Computed values

1. ilmenite CdSnO3 (space group R-3): PBEsol calculated bandgap energy 1.08 eV [measured: band gap = 3.07 eV (ilmenite)]
2. Cd2SSe (space group P63mc): HSE06@PBE calculated bandgap energy 1.53 eV
3. GaVC2 (space group No. 186): revPBE calculated bandgap energy 0.44 eV
4. magnesium cadmium telluride MgCdTe<sub>2</sub> (space group R3m): revPBE calculated bandgap energy 1.25 eV
5. tungsten molybdenum telluride WMoTe<sub>4</sub> (space group Cm), isolated sheet, 4-layer-thick film: HSE06 calculated bandgap energy 1.29 eV
6. CaPd2As2, (100) film, about 9 Å thick (on the ordered crystal's own axes), with P for the outermost As: PBE calculated bandgap energy 0.00 eV
7. NbPt<sub>2</sub> intermetallic (space group Immm), (010) slab, 9.9 Å slab: LDA calculated bandgap energy 0.00 eV
8. LiAl3, (111) film, about 12 Å thick, with Ga for the outermost Al: PBE+D3 calculated bandgap energy 0.00 eV
9. Y<sub>2</sub>SSe<sub>2</sub> (space group P-6m2), (11-20) slab, 4.4 Å slab: HSE06@PBE calculated bandgap energy 2.04 eV
10. strontium zinc antimonide SrZn<sub>2</sub>Sb<sub>2</sub> (space group P-3m1), (11-20) slab, 6.7 Å slab: r2SCAN calculated bandgap energy 0.66 eV [measured: bulk SrZn2Sb2 (P-3m1): band gap = 0.27 eV (polycrystal, thermal gap from the Seebeck maximum)]
11. 3C-SiC (space group F-43m): HSE06@PBE calculated bandgap energy 2.28 eV [measured: band gap = 2.36 eV (3C, 298 K)]
12. cesium indium telluride CsInTe<sub>3</sub> (space group P2<sub>1</sub>/c), (010) slab, 19.9 Å slab: HSE06@PBE calculated bandgap energy 1.76 eV
13. wurtzite AlN (space group P63mc), (10-10) surface, 10.8 Å film: PBEsol calculated bandgap energy 2.68 eV [measured: bulk AlN (2H, P63mc): band gap = 6.2 eV (300 K)]
14. strontium magnesium hydride Sr<sub>2</sub>MgH<sub>6</sub> (space group P-3m1), (10-10) slab, 9.4 Å slab: PBE0@PBE calculated bandgap energy 3.07 eV
15. Al3InO6 (space group Pc): HSE06@PBE calculated bandgap energy 5.24 eV
16. GeSi2N4 (space group P21/m), (010) surface, 7.4 Å film: HSE03 calculated bandgap energy 1.95 eV
17. Sn3GeO8 (space group C2/m): GW (G₀W₀@PBE) calculated bandgap energy 2.42 eV
18. BAs (space group P-6m2): HSE06@PBE calculated bandgap energy 0.88 eV [measured: BAs (zincblende, F-43m): band gap = 1.83 eV (single crystal, UV-Vis transmission)]
19. ilmenite NaBiO<sub>3</sub> (space group R-3): r2SCAN calculated bandgap energy 1.62 eV [measured: band gap = 2.62 eV]
20. SnSiGe<sub>2</sub> (space group R3m), (11-20) slab, H-capped slab of thickness 8.4 Å: LDA calculated bandgap energy 0.84 eV
21. SnGeSi<sub>4</sub> (space group C222<sub>1</sub>): LDA (remark: doubtful: it relaxed to a cell whose proportions differ from the given one's by over 8%) calculated bandgap energy 0.31 eV
22. K<sub>2</sub>Pb<sub>2</sub>Si<sub>2</sub>O<sub>7</sub> (space group P-3), (10-10) slab, 14.9 Å slab: PBE calculated bandgap energy 3.10 eV
23. Ti2SiGe (space group C2/m), (010) surface, 3.6 Å film: PBE calculated bandgap energy 0.00 eV
24. zirconium titanium oxide ZrTiO<sub>4</sub> (space group P2/c), (001) slab, 5.1 Å slab: HSE06 (remark: doubtful: the cells may differ in a second way, such as a distortion that only some of them made, so their differences needn't come from the stated change) calculated bandgap energy 4.18 eV [measured: bulk ZrTiO4 (alloy, Pbcn): band gap = 3.65 eV (diffuse reflectance at room temperature)]
25. MgSiN2, (110) film, about 10 Å thick (on the ordered crystal's own axes), with Hg for the outermost Mg: r2SCAN calculated bandgap energy 2.49 eV
26. cadmium lead bromide Cd<sub>2</sub>PbBr<sub>6</sub>, isolated sheet: HSE06@PBE calculated bandgap energy 4.23 eV
27. gallium aluminum nitride Ga<sub>3</sub>AlN<sub>4</sub> (space group P3m1), (11-20) slab, 6.4 Å slab: GLLB-SC calculated bandgap energy 3.83 eV [measured: Al0.25Ga0.75N (alloy): optical gap = 4.2 eV (film, nanostructure, 10 K, approximate absorption edge, waveguide layer in GaN quantum dot heterostructure, photoluminescence excitation)]
28. chalcopyrite ZnSiP<sub>2</sub>, (110) slab, 5.7 Å slab: HSE06@PBE calculated bandgap energy 0.93 eV [measured: bulk ZnSiP2 (I-42d): band gap = 2.07 eV (experimental pseudodirect gap quoted from Landolt-Börnstein)]
29. TaNbW<sub>2</sub> intermetallic (space group C2/c), (001) slab, 6.9 Å slab: LDA calculated bandgap energy 0.00 eV
30. CdBiS<sub>2</sub>Br (space group C2/m), (100) slab, 6.6 Å slab: r2SCAN calculated bandgap energy 1.13 eV
31. MgF2 (space group Pa-3), (001) surface, 4.9 Å film: PBE calculated bandgap energy 5.88 eV [measured: bulk MgF2 (P42/mnm): band gap = 12.2 eV]
32. FeCo<sub>6</sub> intermetallic (space group R-3m), (11-20) slab, 6.1 Å slab: PBEsol calculated bandgap energy 0.00 eV